Calculated properties

| crystal | symmetry | case | method | remark | computed bandgap [eV] | experimental value |
|---|---|---|---|---|---|---|
| La3Rh2In3 | C2/m, no. 12 | (010) slab, 11.9 Å slab | r2SCAN | - | 0.00 | - |
| Sr2GdO4 | Pbam, no. 55 | (010) slab, 10.0 Å slab | HSE06 | doubtful | 0.58 | - |
| GdLa2O3 | P-3m1, no. 164 | - | HSEsol | - | 0.00 | - |
| ZrNi2Si | - | (10-10) film, about 10 Å thick (on the ordered crystal's own axes), with Ru for the outermost Ni | HSE06 | - | 0.00 | - |
| monoclinic KO3Cl | - | - | PBEsol | - | 5.43 | band gap = 8.0 eV (reflection and photoemission yield spectra) |
| Y3Cu4Si2 | C2/m, no. 12 | (110) slab, 7.6 Å slab | MS1 | - | 0.00 | - |
| Mg4Rh2IrAu | C2/m, no. 12 | - | HSE06 | - | 0.00 | - |
| ScGe2Sb3Te8 | Cm, no. 8 | two-dimensional crystal, 2L | HSE06 | - | 0.00 | - |
| Cr2Ag2SbS6 | C2/m, no. 12 | (010) slab, 10.7 Å slab | LDA | - | 0.53 | - |
| RuRh2Pd | R-3m, no. 166 | (11-20) slab, 5.4 Å slab | HSE12 | - | 0.00 | - |
| Sc4Ag2InAl | R-3m | - | PBEsol | - | 0.00 | - |
| Hg3STe2 | I-4m2, no. 119 | - | N12-SX | - | 0.00 | - |
| Sc2Ni2In | P4/mbm, no. 127 | - | PBEsol | - | 0.00 | - |
| RbCuCl3 | I4/mcm, no. 140 | (100) slab, 3.5 Å slab | BEEF-vdW | - | 0.00 | - |
| LuBiO2 | R-3m | (11-20) surface, 3.4 Å film | HSEsol | - | 0.42 | - |
| MgHgS2 | R-3m, no. 166 | (11-20) slab, 5.9 Å slab | TASK | - | 2.87 | - |
| Ti6BP2 | P-62m | (10-10) surface, 16.9 Å film | HSE06 | - | 0.00 | - |
| Ba2Se3 | P-1 | (010) surface, 9.8 Å film | r²SCAN+SOC | - | 2.07 | - |
| NaMnCl3 | R-3, no. 148 | (0001) slab, 12.3 Å slab | HSE06 | - | 5.15 | - |
| LiAs | P21/c, no. 14 | (100) slab, 10.2 Å slab | HSE06 | - | 1.38 | - |
| ScOBr | Pmmn, no. 59 | two-dimensional crystal, 3L | rVV10 | - | 3.16 | - |
| YNbO4 | P2/c, no. 13 | (010) slab, 10.8 Å slab | PBEsol | - | 3.18 | bulk YNbO4 (C2/c): band gap = 4.1 eV |
| Ru2Rh2NiAl5 | P4mm, no. 99 | (110) slab, 8.4 Å slab | GAM | - | 0.00 | - |
| Zr4Ru | R-3m, no. 166 | - | HSE03 | - | 0.00 | - |